Simulation summary

* Cs₂RbInF₆ (cesium rubidium indium fluoride) (space group Fm3̄m), -3% uniaxial strain along [111]: r2SCANh calculated band gap 7.34 eV
* In₄NSb₃ (space group P4̄m2): LDA formation energy 0.09 eV per atom
* HgZn₃S₂Se₂ (space group Amm2), +2% biaxial strain in the (010) plane, other dimensions held: Stillinger-Weber (force field) energy relative to the unstrained cell 9.513 meV/atom, mean in-plane stress, positive in tension 3.279 GPa
* trigonal Te, -2% biaxial strain in the (0001) plane: PBE+D3+SOC (remark: without LO-TO splitting) highest zone-center phonon 114 cm⁻¹; vs lab value: unstrained Te (trigonal, P3121): highest zone-centre phonon = 140 cm⁻¹ (300 K, Raman scattering)
* Rb5CuSe3 (space group P-62m): PBE lattice constant a 9.105 Å, lattice constant c 5.189 Å, density 3.244 g/cm³, mean distance to the nearest neighbour 3.003 Å, shortest distance from Rb to its first shell of neighbours 3.368 Å, longest distance from Rb to its first shell of neighbours 3.535 Å
* Li₂TiTeO₆ (space group R3): MACE-MPA-0+D3(BJ) (machine-learned potential) lowest optical phonon at the zone centre (negative if imaginary) 194.6 cm⁻¹
* tetragonal BaTiO₃: MACE-MPA-0 (machine-learned potential) volume 13.4 Å³ per atom; vs lab value: volume = 12.86 Å³/atom (diffraction)
* β1-V₂H, +2% biaxial strain in the (001) plane: PBEsol density of states within about 0.2 eV of the Fermi level 0.680 states/eV per atom, mean Fermi velocity 3.533 10⁵ m/s, energy relative to the unstrained cell 6.586 meV/atom, mean in-plane stress, positive in tension 5.765 GPa
* Mo2ReS6 (space group P3m1), +3% biaxial strain in the (0001) plane, other dimensions held: PBE+D3(BJ) magnetic moment 0.05 μB per atom
* vacancy-ordered double perovskite Cs₂TeCl₆, at 2 GPa: PBEsol volume 28.0 Å³ per atom; vs lab value: Cs2TeCl6 (Fm-3m) at ambient pressure: volume = 31.69 Å³/atom (diffraction)
* rocksalt LaTe (space group Fm3̄m): rVV10 (remark: without LO-TO splitting) highest zone-center phonon 145 cm⁻¹
* Ga₂Al₂B₃As₇ (space group I4̄m2), at 2.5 GPa: PBEsol (remark: doubtful) electron effective mass 0.30 electron masses
* PtAu intermetallic (space group P4/mmm): PBEsol (remark: without LO-TO splitting) highest zone-center phonon 177 cm⁻¹
* SnZn₆SeTe₆ (space group Cm): PBE formation energy -0.37 eV per atom
* Ag₂ClBr (space group R3̄m), +3% biaxial strain in the (0001) plane, other dimensions held: PBE0@PBE calculated band gap 2.87 eV
* HfO₂ (hafnium oxide) (space group Pca2₁), -1.5% biaxial strain in the (001) plane: PBEsol lattice constant a 5.152 Å, lattice constant b 4.950 Å, lattice constant c 5.099 Å, density 10.75 g/cm³, mean distance to the nearest neighbour 2.055 Å, shortest distance from O to its first shell of neighbours 2.025 Å; vs lab value: unstrained HfO2 (phase not stated): density = 10.2 g/cm³
* InGaSe₂ (indium gallium selenide), free-standing 2D crystal: r2SCAN+SOC (remark: doubtful) electron affinity 4.10 eV
* Ca₂ZrTiO₆ (calcium zirconium titanium oxide) (space group P4/mmm), on the lattice of Pb2ZrTiO6: PBEsol electron effective mass 0.61 electron masses
* Ge₂C₃ (space group R3m), -3% biaxial strain in the (0001) plane, other dimensions held: optB88-vdW (remark: doubtful) density of states within about 0.2 eV of the Fermi level 0.145 states/eV per atom
* Ge₂ZrTiO₆ (space group I4mm): LDA calculated band gap 1.44 eV
* Cu₂AlGaO₄ (copper aluminum gallium oxide) (space group P3̄m1): PBE+U lowest optical phonon at the zone centre (negative if imaginary) 55.14 cm⁻¹
* Ga₃P₂Sb (space group P3m1): HSE06 calculated smallest direct gap 0.530 eV; vs lab value: Ga3P2Sb (alloy, F-43m): band gap = 1.7 eV (film, spectroscopic ellipsometry)
* Y3AlO6 (space group R3): PBE formation energy -3.35 eV per atom
* AlBNSb (space group P6̄m2): PET-MAD-S 1.6+D3(BJ) (machine-learned potential) lowest optical phonon at the zone centre (negative if imaginary) -177.8 cm⁻¹